At the PET-OMat-S (machine-learned potential) level, K8Na3Tl13 in R-3m, #166 shows an elastic stiffness coefficient c44 of 8.83 GPa and a Poisson's ratio (Voigt–Reuss–Hill average) of 0.286. At the PET-OMat-S (machine-learned potential) level, W5MoAl2 in P-4m2 shows an elastic stiffness coefficient c44 of 90.02 GPa, a Poisson's ratio (Voigt–Reuss–Hill average) of 0.290, a polycrystalline longitudinal elastic wave velocity vl of 5.271 km/s, a shear sound speed (polycrystalline) of 2.869 km/s and a θD from elastic constants of 381.3 K. At the PET-OMat-S (machine-learned potential) level, Ca2Mg3Ir in P6_3/mmc, #194 shows an elastic stiffness coefficient c44 of 26.99 GPa, a Poisson's ratio (Voigt–Reuss–Hill average) of 0.306, a polycrystalline longitudinal elastic wave velocity vl of 4.173 km/s, a shear sound speed (polycrystalline) of 2.204 km/s and a θD from elastic constants of 255.9 K. According to EAM (force field), FeNi5 in P4/mmm has an elastic stiffness coefficient c44 of 165.2 GPa, a Poisson's ratio (Voigt–Reuss–Hill average) of 0.285, a polycrystalline longitudinal elastic wave velocity vl of 6.346 km/s, a shear sound speed (polycrystalline) of 3.478 km/s and a θD from elastic constants of 524.1 K. At the PET-OMAD-S (machine-learned potential) level, Ti4SiC2S in P-6m2, #187 shows an elastic stiffness coefficient c44 of 159.6 GPa, a Poisson's ratio (Voigt–Reuss–Hill average) of 0.213, a polycrystalline longitudinal elastic wave velocity vl of 8.495 km/s, a shear sound speed (polycrystalline) of 5.130 km/s and a θD from elastic constants of 730.4 K. At the PET-OMAD-S (machine-learned potential) level, Pd2Au7 in P-31m, #162 shows an elastic stiffness coefficient c44 of 28.45 GPa, a Poisson's ratio (Voigt–Reuss–Hill average) of 0.415, a polycrystalline longitudinal elastic wave velocity vl of 3.440 km/s, a shear sound speed (polycrystalline) of 1.310 km/s and a θD from elastic constants of 174.3 K. At the PET-MAD-S 1.6 (machine-learned potential) level, ScAsTe in P4/nmm shows an elastic stiffness coefficient c44 of 32.02 GPa, a Poisson's ratio (Voigt–Reuss–Hill average) of 0.272, a polycrystalline longitudinal elastic wave velocity vl of 4.348 km/s, a shear sound speed (polycrystalline) of 2.434 km/s and a θD from elastic constants of 287.5 K. According to PBEsol, CdZnS2 in I-42d has an elastic stiffness coefficient c44 of 35.59 GPa, a Poisson's ratio (Voigt–Reuss–Hill average) of 0.341, a polycrystalline longitudinal elastic wave velocity vl of 4.730 km/s, a shear sound speed (polycrystalline) of 2.323 km/s and a θD from elastic constants of 277.9 K. At the PET-OMat-S (machine-learned potential) level, TiCuGa in P-62m, #189 shows an elastic stiffness coefficient c44 of 87.78 GPa, a maximum phonon frequency at Γ (simulation cell) of 257.1 1/cm, a Poisson's ratio (Voigt–Reuss–Hill average) of 0.292, a polycrystalline longitudinal elastic wave velocity vl of 5.452 km/s, a shear sound speed (polycrystalline) of 2.953 km/s and a θD from elastic constants of 399.9 K. At the PET-OMat-S (machine-learned potential) level, RhCo5Ni in R3m, #160 shows an elastic stiffness coefficient c44 of 87.52 GPa, a Poisson's ratio (Voigt–Reuss–Hill average) of 0.214, a polycrystalline longitudinal elastic wave velocity vl of 5.486 km/s, a shear sound speed (polycrystalline) of 3.310 km/s and a θD from elastic constants of 483.6 K. At the PET-OMAD-S (machine-learned potential) level, Ta4W5 in P-3m1, #164 shows an elastic stiffness coefficient c44 of 77.80 GPa, a Poisson's ratio (Voigt–Reuss–Hill average) of 0.354, a polycrystalline longitudinal elastic wave velocity vl of 4.298 km/s, a shear sound speed (polycrystalline) of 2.045 km/s and a θD from elastic constants of 269.2 K. According to MACE-MPA-0 (machine-learned potential), Ta2Nb5 in R-3m, #166 has an elastic stiffness coefficient c44 of 39.15 GPa, a Poisson's ratio (Voigt–Reuss–Hill average) of 0.431, a polycrystalline longitudinal elastic wave velocity vl of 4.375 km/s, a shear sound speed (polycrystalline) of 1.523 km/s and a θD from elastic constants of 195.5 K. At the SevenNet-0 (machine-learned potential) level, Gd3Ag3Si2Ge in P-62m, #189 shows an elastic stiffness coefficient c44 of 36.56 GPa, a maximum phonon frequency at Γ (simulation cell) of 243.6 1/cm, an energy of mixing ΔE_mix (reference states: GdAgSi and GdAgGe, both in space group P-62m) of 4.891 meV atom⁻¹, a Poisson's ratio (Voigt–Reuss–Hill average) of 0.332, a polycrystalline longitudinal elastic wave velocity vl of 3.887 km/s and a shear sound speed (polycrystalline) of 1.951 km/s. At the PBEsol level, RbGeVCl6 in P312, #149 shows an elastic stiffness coefficient c44 of 6.95 GPa, a maximum local spin moment of 1.865 μB, a Poisson's ratio (Voigt–Reuss–Hill average) of 0.325, a polycrystalline longitudinal elastic wave velocity vl of 3.175 km/s, a shear sound speed (polycrystalline) of 1.616 km/s and a θD from elastic constants of 175.0 K. According to MACE-MPA-0 (machine-learned potential), LaYO2Te in I4mm, #107 has an elastic stiffness coefficient c44 of 21.37 GPa, a Poisson's ratio (Voigt–Reuss–Hill average) of 0.314, a polycrystalline longitudinal elastic wave velocity vl of 4.671 km/s, a shear sound speed (polycrystalline) of 2.433 km/s and a θD from elastic constants of 295.0 K. According to PBEsol, CdSiP2 in I-42d, #122 has an elastic stiffness coefficient c44 of 54.47 GPa, a Poisson's ratio (Voigt–Reuss–Hill average) of 0.290, a polycrystalline longitudinal elastic wave velocity vl of 5.854 km/s, a shear sound speed (polycrystalline) of 3.183 km/s and a θD from elastic constants of 383.7 K. In experiments on it, the Debye temperature is 282 K (chalcopyrite). According to MACE-MPA-0 (machine-learned potential), Pt3Sn4 in R-3m, #166 has an elastic stiffness coefficient c44 of 28.84 GPa and a Poisson's ratio (Voigt–Reuss–Hill average) of 0.374. According to PET-OMat-S (machine-learned potential), ordered Mg0.4Hg0.2Zn0.4Se in R3m, #160 has an elastic stiffness coefficient c44 of 15.51 GPa, a Poisson's ratio (Voigt–Reuss–Hill average) of 0.329, a polycrystalline longitudinal elastic wave velocity vl of 3.825 km/s, a shear sound speed (polycrystalline) of 1.931 km/s and a θD from elastic constants of 216.6 K. According to SevenNet-l3i5 (machine-learned potential), HfRuGa in P-62m, #189 has an elastic stiffness coefficient c44 of 36.73 GPa, a Poisson's ratio (Voigt–Reuss–Hill average) of 0.422, a polycrystalline longitudinal elastic wave velocity vl of 4.356 km/s, a shear sound speed (polycrystalline) of 1.602 km/s and a θD from elastic constants of 213.3 K. According to PET-OMat-S (machine-learned potential), Ta8Rh in I4/mmm, #139 has an elastic stiffness coefficient c44 of 56.24 GPa, a maximum phonon frequency at Γ (simulation cell) of 162.2 1/cm, a Poisson's ratio (Voigt–Reuss–Hill average) of 0.375, a polycrystalline longitudinal elastic wave velocity vl of 4.102 km/s, a shear sound speed (polycrystalline) of 1.835 km/s and a θD from elastic constants of 236.4 K. According to PET-OMat-S+D3(BJ) (machine-learned potential), Ag3Ga2AlSe6 in I-4, #82 has an elastic stiffness coefficient c44 of 13.71 GPa, a Poisson's ratio (Voigt–Reuss–Hill average) of 0.394, a polycrystalline longitudinal elastic wave velocity vl of 3.699 km/s, a shear sound speed (polycrystalline) of 1.545 km/s and a θD from elastic constants of 179.0 K. According to MACE-MPA-0 (machine-learned potential), NaLiMgCoF6 in R3, #146 has an elastic stiffness coefficient c44 of 36.13 GPa, a maximum phonon frequency at Γ (simulation cell) of 465.2 1/cm, an energy of mixing ΔE_mix (reference states: Li2MgCoF6 and Na2MgCoF6, both in space group R3) of 12.54 meV atom⁻¹, a Poisson's ratio (Voigt–Reuss–Hill average) of 0.274, a polycrystalline longitudinal elastic wave velocity vl of 5.894 km/s and a shear sound speed (polycrystalline) of 3.290 km/s. According to PET-MAD-S 1.6+D3(BJ) (machine-learned potential), KNa2YCl6 in R-3 has an elastic stiffness coefficient c44 of 10.41 GPa, a maximum phonon frequency at Γ (simulation cell) of 275.3 1/cm, an energy of mixing ΔE_mix (reference states: K3YCl6 and Na3YCl6, both in space group R-3) of 14.86 meV atom⁻¹, a Poisson's ratio (Voigt–Reuss–Hill average) of 0.341, a polycrystalline longitudinal elastic wave velocity vl of 3.696 km/s and a shear sound speed (polycrystalline) of 1.818 km/s. At the PET-OMat-S (machine-learned potential) level, La2PdCuGe2 in P-6m2, #187 shows an elastic stiffness coefficient c44 of 27.00 GPa, a Poisson's ratio (Voigt–Reuss–Hill average) of 0.347, a polycrystalline longitudinal elastic wave velocity vl of 3.901 km/s, a shear sound speed (polycrystalline) of 1.888 km/s and a θD from elastic constants of 222.9 K. At the SevenNet-l3i5 (machine-learned potential) level, RhPdZnGa in P4mm, #99 shows an elastic stiffness coefficient c44 of 39.30 GPa and a Poisson's ratio (Voigt–Reuss–Hill average) of 0.444. According to PET-OMat-S (machine-learned potential), Sc3Pt4In in R-3m, #166 has an elastic stiffness coefficient c44 of 27.19 GPa, a Poisson's ratio (Voigt–Reuss–Hill average) of 0.379, a polycrystalline longitudinal elastic wave velocity vl of 3.872 km/s, a shear sound speed (polycrystalline) of 1.710 km/s and a θD from elastic constants of 219.1 K. According to PET-OMat-S (machine-learned potential), Nb2Ru3Al in P4/mmm, #123 has an elastic stiffness coefficient c44 of 85.50 GPa, a Poisson's ratio (Voigt–Reuss–Hill average) of 0.338, a polycrystalline longitudinal elastic wave velocity vl of 5.899 km/s, a shear sound speed (polycrystalline) of 2.916 km/s and a θD from elastic constants of 392.9 K. According to PBEsol, half-Heusler MnPtSn in F-43m has an elastic stiffness coefficient c44 of 34.24 GPa, a maximum local spin moment of 3.712 μB, a Poisson's ratio (Voigt–Reuss–Hill average) of 0.385, a polycrystalline longitudinal elastic wave velocity vl of 3.854 km/s, a shear sound speed (polycrystalline) of 1.667 km/s and a θD from elastic constants of 209.6 K. When MnPtSn (F-43m) is measured, the ordered moment is 3.52 μB (cubic half-Heusler, for Mn, 2 K, powder neutron diffraction). At the PBEsol level, BaCa3Pd in P63/mmc shows an elastic stiffness coefficient c44 of 9.87 GPa, a Poisson's ratio (Voigt–Reuss–Hill average) of 0.262, a polycrystalline longitudinal elastic wave velocity vl of 3.015 km/s, a shear sound speed (polycrystalline) of 1.711 km/s and a θD from elastic constants of 168.6 K. At the MACE-MPA-0 (machine-learned potential) level, BaPtPdAl2 in Cmme, #67 shows an elastic stiffness coefficient c44 of 36.18 GPa, a Poisson's ratio (Voigt–Reuss–Hill average) of 0.329, a polycrystalline longitudinal elastic wave velocity vl of 3.777 km/s, a shear sound speed (polycrystalline) of 1.906 km/s and a θD from elastic constants of 228.4 K. According to SevenNet-l3i5 (machine-learned potential), Ag2CuSbTe4 in I-42m, #121 has an elastic stiffness coefficient c44 of 13.28 GPa, a Poisson's ratio (Voigt–Reuss–Hill average) of 0.380, a polycrystalline longitudinal elastic wave velocity vl of 2.868 km/s, a shear sound speed (polycrystalline) of 1.260 km/s and a θD from elastic constants of 132.9 K. At the PBEsol level, chalcopyrite ZnGeSb2 shows an elastic stiffness coefficient c44 of 35.19 GPa, a maximum phonon frequency at Γ (simulation cell) of 222.1 1/cm, a Poisson's ratio (Voigt–Reuss–Hill average) of 0.275, a polycrystalline longitudinal elastic wave velocity vl of 3.972 km/s, a shear sound speed (polycrystalline) of 2.214 km/s and a θD from elastic constants of 241.5 K.